Pd2AgZn6 (P-62m); vdW-DF3-opt2; ΔH_f -0.23 eV per atom
Rh2RuCuZr8 (I4/mmm); r2SCAN+SOC; atomic volume 19.2 Å³/atom
Li6OTe2 (P-3m1); DFT-PBEsol; ΔH_f -1.28 eV per atom
AgYAl (P63/mmc); HSEsol+SOC; atomic volume 21.2 Å³/atom
Ba4N2HI (R-3m); DFT-r2SCAN; ΔH_f -0.99 eV per atom
MgZrN2 (R-3m), -1% biaxial strain in the (0001) plane; LC-ωPBE; calculated minimum direct band gap 8.195 eV
Ga3Ni2Co (P4/mmm); DFT-PBEsol; calculated electronic band gap 0.00 eV
Al2Ga2Zn4CaLi (C222); optPBE-vdW (remark: doubtful: the cell and its end members may not have kept one structure); CaZn2GaAl–LiZn2GaAl mixing energy (I-4m2 endmembers as reference) 5.461 meV atom⁻¹
CoTa2 (I4/mcm); rVV10; atomic volume 15.9 Å³/atom [lab value: volume = 15.49 Å³/atom (diffraction)]
ZnMg3O4 (Pm-3m), -1% isotropic strain within the (001) plane; DFT-r2SCAN; atomic volume 9.3 Å³/atom
Mg2SrCs2S4 (C2/m), +0.8% isotropic strain within the (001) plane; DFT-HSE06; a-axis lattice constant 16.49 Å; lattice constant b 4.287 Å; cell parameter along the c axis 8.182 Å; density 3.226 g cm⁻³; avg. NN distance r_NN 2.744 Å; shortest S–neighbor distance in the first coordination shell 2.389 Å
TaMoRuPt (Ama2); SevenNet-0 (machine-learned potential) (remark: doubtful: the cell is unstable against strain in DFT); Voigt–Reuss–Hill shear modulus 44.00 GPa; E_VRH 124.8 GPa; ν (Hill average) 0.418; longitudinal acoustic velocity (polycrystalline average) 4.578 km s⁻¹; transverse acoustic velocity v_T in polycrystalline form 1.718 km s⁻¹; elastic Debye temperature θ_D 230.5 K
CaAlF6 (Fm-3m); PET-MAD-S 1.6 (machine-learned potential); ΔH_f -3.43 eV per atom
TiGaO (P4/nmm); DFT-r2SCAN; ΔH_f -1.28 eV per atom
Fe2Ba2OS2F2 (I4/mmm); PBEsol+DMFT; largest screened d-shell local moment in the paramagnetic phase 3.806 μB; largest instantaneous d-electron local moment 3.834 μB
SnInAgTe4 (I-4); DFT-HSE06; a-axis lattice constant 6.325 Å; cell parameter along the c axis 12.33 Å; density 5.735 g cm⁻³; avg. NN distance r_NN 2.786 Å; average distance from Te to its 3 nearest neighbors 2.805 Å
MgNaCsSe2 (I-4m2); DFT-PBEsol; refractive index at a wavelength of 193 nm 1.843; optical constant k at λ = 193 nm 1.626; directionally averaged long-wavelength refractive index 2.103; birefringence (n_e − n_o) -0.065
Al2InSb3 (Pmn21); PBEsol0; calculated minimum direct band gap 1.841 eV
MgBaPH (P3m1); DFT-PBEsol; second-order elastic constant C13 26.96 GPa; second-order elastic constant C33 36.73 GPa; second-order elastic constant C44 39.29 GPa; ν (Hill average) 0.222; longitudinal acoustic velocity (polycrystalline average) 4.565 km s⁻¹; transverse acoustic velocity v_T in polycrystalline form 2.730 km s⁻¹
NiCuV6 (Pm-3); DFT-PBEsol (remark: doubtful); ρ(300 K) 139.3 uOhm cm
CdI3 (C2); DFT-HSE06 (remark: doubtful: it relaxed to a cell whose proportions differ from the given one's by over 8%); calculated electronic band gap 3.00 eV
SrMg (Pmma); vdW-DF3-opt2; atomic volume 35.5 Å³/atom
Rb2Au2Se3S (Amm2); DFT-r2SCAN; ΔH_f -0.71 eV per atom
D019 Co3W, uniaxial [0001] strain of -1%; DFT-PBEsol; net magnetization 0.17 μB per atom